With AM05, we obtain for fluorite CdF2 [Fm-3m] (-1.6% biaxial strain in the (001) plane) a volume of 13 Å³/atom. Experiment gives unstrained CdF2 (Fm-3m) a volume of 13.03 Å³/atom (diffraction).

Calculations on berndtite (stannic sulfide) [P-3m1] with PBE+D3(BJ) yield an elastic constant C13 of 13.81 GPa, an elastic constant C33 of 29.63 GPa, an elastic constant C44 of 11.15 GPa and a Poisson's ratio (Hill average) of 0.234. When it is measured, the C33 is 39 GPa (2H (also labelled 1T), trigonal berndtite, single crystal, 295 K, rho*v_L^2 from time-domain Brillouin scattering velocity).

With PBEsol, we obtain for B2 ScRu [Pm-3m] (remark: without LO-TO splitting) a highest zone-center phonon frequency of 220 cm-1.

Calculations on KMgBi [P4/nmm] with PBEsol yield a lowest optical phonon at the zone centre (negative if imaginary) of 54.56 cm⁻¹, a mean lattice thermal conductivity at 300 K of 2.387 W/(m K), a lattice thermal conductivity across the c axis at 300 K of 3.146 W/(m K), a lattice thermal conductivity along the c axis at 300 K of 0.869 W/(m K) and a mean lattice thermal conductivity at 300 K with a single isotope of each element of 2.419 W/(m K). As measured, it has a thermal conductivity of 3.4 W/(m K) (single crystal, in the basal plane, 300 K, steady-state heater and sink) and a thermal conductivity of 0.929 W/(m K) (single crystal, along c, 300 K, steady-state heater and sink).

With LDA, we obtain for CsCl-type CaHg [Pm-3m] (remark: without LO-TO splitting) a highest zone-center phonon frequency of 141 cm-1.

With PET-OMAD-S (machine-learned potential), we obtain for antiperovskite Ca3NBi a volume of 23 Å³/atom. Experimentally, it has a volume of 23.36 Å³/atom (diffraction).

With PBEsol, we obtain for ordered Mg0.5Zn0.5O [P-4m2] (biaxial ε_∥ = +2%, (100) plane) a volume of 12 Å³/atom.

With r2SCAN, we obtain for rock-salt YAs [Fm-3m] (remark: doubtful) an electron-phonon coupling constant λ of 0.086 and an electrons' mean free path at 300 K of 31.91 nm.

With GW (G0W0 from PBE), we obtain for aluminium antimonide (AlSb) (under 1 GPa) a calculated smallest direct gap of 2.495 eV. As measured, AlSb (F-43m) has a smallest direct gap of 2.22 eV (single crystal, 300 K, p-type, electroreflectance).

Calculations on Mg2RhAu [P4/mmm] with PBEsol yield a density of states within about 0.4 eV of the Fermi level of 0.315 states/eV per atom, a shear modulus (Hill average) of 55.46 GPa, a Young's modulus (Hill average) of 143.4 GPa, a highest zone-centre vibration of the computed cell of 336.9 cm⁻¹, a Poisson's ratio (Hill average) of 0.293 and a longitudinal speed of sound in a polycrystal of 4.534 km/s.

Calculations on zinc-blende ZnO with SCAN yield a volume of 12 Å³/atom. When ZnO (P63mc) is measured, the volume is 11.90 Å³/atom (298 K, diffraction).

With optB88-vdW, we obtain for BaBi3 [Pm-3m] a bulk modulus of 39 GPa.

Calculations on KInTe2 [I4/mcm] with PBEsol yield an elastic Debye temperature of 155.8 K.

Calculations on hcp metallic silver [P63/mmc] with EAM (force field) (remark: without LO-TO splitting) yield a highest zone-center phonon frequency of 172 cm-1.

With PBEsol, we obtain for B2 PdCa a bulk modulus of 63 GPa.

With r2SCAN, we obtain for SnSb [Fm-3m] (on the lattice of SnAs) a mean Fermi velocity of 16.95 10⁵ m/s, a Drude plasma energy (mean over directions) of 9.597 eV and a resistivity times mean free path, ρλ (mean over directions) of 9.277 10⁻¹⁶ Ω m².

With PBEsol, we obtain for ordered Ta0.5Nb0.5W [Pmmm] (at the lattice parameters of TaW2Mo) a lowest optical phonon at the zone centre (negative if imaginary) of 149.8 cm⁻¹.

Calculations on rock-salt sodium bromide (+3% (111) biaxial strain, out-of-plane dimension fixed) with r2SCAN yield an energy relative to the unstrained cell of 6.824 meV/atom and a mean in-plane stress, positive in tension of 1.365 GPa.

Calculations on zirconium monosulfide (ZrS) [P4/nmm] with GFN1-xTB (tight binding) yield a volume of 20 Å³/atom. As measured, it has a volume of 19.88 Å³/atom (diffraction).

With PBEsol, we obtain for ordered K0.75Li0.25Br [Pm-3m] a hole mass (harmonic mean over directions) of 1.143 m_e, a shear modulus (Hill average) of 9.17 GPa, a Young's modulus (Hill average) of 23.45 GPa, a highest zone-centre vibration of the computed cell of 150.3 cm⁻¹, a Poisson's ratio (Hill average) of 0.278 and a longitudinal speed of sound in a polycrystal of 3.220 km/s.

With PBEsol, we obtain for Pt [Fm-3m] a lattice constant a of 3.916 Å, a density of 21.57 g/cm³, a mean distance to the nearest neighbour of 2.769 Å and a mean distance from Pt to its 12 nearest neighbours of 2.769 Å. Measurements on it find a = 3.924 Å (fcc) and a density of 21.4 g/cm³ (cubic).

Calculations on cubic boron nitride with PBEsol yield a highest zone-centre vibration of the computed cell of 1151 cm⁻¹.

With EAM (force field), we obtain for AgAl [P63/mmc] (remark: doubtful: it relaxed to a cell whose proportions differ from the given one's by over 8%) a bulk modulus of 106 GPa.

With PBE, we obtain for rock-salt HfN [Fm-3m] a density of states within about 0.4 eV of the Fermi level of 0.303 states/eV per atom, a Drude plasma energy (mean over directions) of 9.147 eV and a resistivity times mean free path, ρλ (mean over directions) of 6.612 10⁻¹⁶ Ω m². As measured, HfN (Fm-3m) has a plasma energy of 8.01 eV (film, 295 K, Drude-Lorentz fit to published optical spectra).

With r2SCAN, we obtain for TiLi2Al [Fm-3m] a volume of 15 Å³/atom.

Calculations on indium monophosphide (InP) (biaxial ε_∥ = +1.5%, (111) plane) with GLLB-SC yield a calculated band gap of 1.2 eV. When unstrained InP (sphalerite, F-43m) is measured, the band gap is 1.3 eV.

Calculations on B2 RuAl [Pm-3m] with PET-OMAD-S (machine-learned potential) yield a longitudinal speed of sound in a polycrystal of 6.453 km/s, a transverse speed of sound in a polycrystal of 3.499 km/s and an elastic Debye temperature of 492.4 K.

Calculations on ordered Ta0.5Nb0.5Mo [P2/m] with PBEsol yield a bulk modulus of 238 GPa.

With r2SCAN, we obtain for TiZr2NbN4 [P-6m2] a volume of 11 Å³/atom.

Calculations on double perovskite Cs2AgInBr6 [Fm-3m] with r2SCAN yield a density of 4.745 g/cm³, a mean distance to the nearest neighbour of 2.957 Å, a lattice constant a of 11.06 Å and a mean distance from the In site to its 6 nearest neighbours of 2.702 Å. As measured, Cs2AgInBr6 (Fm-3m) has a = 11 Å (cubic double perovskite, powder, XRD).

With PBE, we obtain for rock-salt lutetium monosulfide [Fm-3m] (+1.5% (001) biaxial strain, out-of-plane dimension fixed) a density of states within about 0.2 eV of the Fermi level of 0.445 states/eV per atom, a mean Fermi velocity of 8.683 10⁵ m/s, an energy relative to the unstrained cell of 6.705 meV/atom and a mean in-plane stress, positive in tension of 3.735 GPa.

Calculations on Ti2CO [R-3m] with MACE-MPA-0 (machine-learned potential) yield a volume of 10 Å³/atom.